orthorhombic NbMoPtNi (space group Pmmm) was studied in RPA@PBEsol (remark: doubtful: it includes the strain energy of another functional's geometry), where its E_f equals -0.30 eV per atom.
tetragonal MnFeCoNi9 (space group P4mm) was studied in WC, where its DOS near E_F (about ±0.4 eV) equals 1.029 states/eV per atom, its spin polarization near E_F equals -52.80 % and its largest local spin magnetic moment μ_spin equals 3.298 μ_B.
Within r2SCAN+D3(BJ), W2ZrS5Te (space group P3m1) is found to have an E_f of -0.97 eV per atom.
trigonal ordered MgS0.125Se0.875 (space group P3m1) was studied in MS1 (remark: doubtful: it includes the strain energy of another functional's geometry), where its E_f equals -1.39 eV per atom.
orthorhombic Cr2OTeBr2 (space group Pmmn) (1 GPa) was studied in rVV10, where its magnetization M equals 1.03 μB per atom.
Within HSE06+D3, trigonal Sn2As2Se5 (space group P-3m1) (applied [1-100]–[0001] shear of +3%) is found to have a calculated band gap E_g of 0.34 eV.
In the lab, unstrained Zr3O (R-3c) shows a volume of 17.83 Å³/atom (diffraction). Within HSE06 hybrid DFT, rhombohedral Zr3O (space group R-3c) (+0.75% uniaxial deformation along [11-20]) is found to have a V/N of 17.9 Å3/atom.
As measured, TaNO (C2/m) has a volume of 13.51 Å³/atom (diffraction). TaNO (space group C2/m) was studied in MACE-MPA-0 (machine-learned potential), where its V/N equals 13.9 Å3/atom.
tetragonal NbNi2Al3 (space group P4/mmm) was studied in DFT (PBEsol), where its V/N equals 13.2 Å3/atom.
monoclinic LaCe2Sn3Bi6 (space group C2/m) (+3% uniaxial deformation along [010]) was studied in DFT (PBEsol), where its DOS near E_F (about ±0.4 eV) equals 1.701 states/eV per atom, its strain energy equals 4.331 meV atom⁻¹ and its longitudinal stress in uniaxial tension (+) or compression (−) equals 1.538 GPa.
Within HSE06 hybrid DFT, tetragonal TaPt6Ga (space group P4/mmm) is found to have a K_0 of 255 GPa.
Within r2SCAN meta-GGA, monoclinic Cu2Bi2O7 (space group C2/m) is found to have a DOS near E_F (about ±0.4 eV) of 0.380 states/eV per atom.
A nanosheet of HfSn2Se6 (at the lattice parameters of HfSn2S6) was studied in HSE06 hybrid DFT, where its conduction band minimum below the vacuum level equals 5.14 eV.
Ga3Al2P4As (space group R3m) was studied in r2SCAN meta-GGA, where its electron effective mass m* equals 0.36 mₑ.
Within r2SCAN-L, tetragonal Ag2AlBSe4 (space group I-4) is found to have a hole effective mass (harmonic mean over directions) of 0.829 mₑ.
orthorhombic BaCr2O5 (space group Pmmn) was studied in DFT (PBEsol), where its lowest q = 0 optical phonon frequency ν_opt (minus sign if imaginary) equals 51.41 1/cm.
C7H3F2Bi (space group P21/m) was studied in r2SCAN+D3(BJ), where its V/N equals 13.3 Å3/atom.
Within DFT (PBEsol), Ta2MoRu8Ni (space group P3m1) (on the lattice of Ta2MoCo8Ni) is found to have a calculated band gap E_g of 0.00 eV.
ScCuS2 (space group R-3m) was studied in GLLB-SC, where its electron effective mass m* equals 0.73 mₑ.
tetragonal Na2CdGeS4 (space group I-42m) was studied in vdW-DF3-opt2, where its V/N equals 25.0 Å3/atom.
orthorhombic RuGe (space group Pnma) was studied in r2SCAN meta-GGA, where its V/N equals 14.7 Å3/atom.
Within PBEsol+SOC, tetragonal YFeGe (space group P4/nmm) is found to have a DOS near E_F (about ±0.2 eV) of 1.031 states/eV per atom.
orthorhombic nickel tantalate (NiTa2O6) (space group Cmmm) was studied in PET-OMat-S (machine-learned potential) (remark: not the ground state), where its G_VRH equals 81.31 GPa, its modulus of elasticity (Hill average) equals 212.4 GPa, its ν_VRH equals 0.306, its polycrystalline longitudinal elastic wave velocity v_l equals 5.977 km/s, its transverse elastic wave velocity in the polycrystal equals 3.159 km/s and its Debye temperature from elastic constants equals 463.1 K.
Within r2SCAN meta-GGA, monoclinic Ru6Cu2IrCo6 (space group Cm) (-1.6% uniaxial deformation along [001]) (remark: not the ground state) is found to have a V/N of 12.5 Å3/atom.
Within rVV10, MgSnSeTe (space group P3m1) is found to have a c44 of 4.74 GPa and a ν_VRH of 0.358.
cubic VCo (space group Pm-3m) (-1.5% uniaxial deformation along [111]) was studied in v2-sregTM, where its calculated band gap E_g equals 0.00 eV.
orthorhombic BaZnInGa2 (space group Imm2) was studied in PBEsol+D3(BJ), where its DOS near E_F (about ±0.2 eV) equals 0.339 states/eV per atom.
cubic xenon (Xe) (space group Fm-3m) (4 GPa) was studied in optB88-vdW, where its V/N equals 41.7 Å3/atom.
Within MACE-MPA-0 (machine-learned potential), tetragonal CoSnNi6 (space group P4/mmm) is found to have a V/N of 11.9 Å3/atom.
Within HSEsol, Pt4Pd4Ga (space group I4/mmm) is found to have a DOS near E_F (about ±0.2 eV) of 0.667 states/eV per atom.
Measurements on unstrained CuMnO2 (triclinic, magnetically ordered, P-1) find an ordered moment of 3.05 μB (powder, for Mn, earlier neutron diffraction). triclinic CuMnO2 (space group P-1) (-2% uniaxial deformation along [100]) was studied in HSE06 hybrid DFT, where its largest local spin magnetic moment μ_spin equals 3.754 μ_B, its strain energy equals 4.027 meV atom⁻¹ and its longitudinal stress in uniaxial tension (+) or compression (−) equals -5.223 GPa.
Within AM05, Ca4H6BrCl (space group C2/m) is found to have a hole effective mass (harmonic mean over directions) of 0.209 mₑ.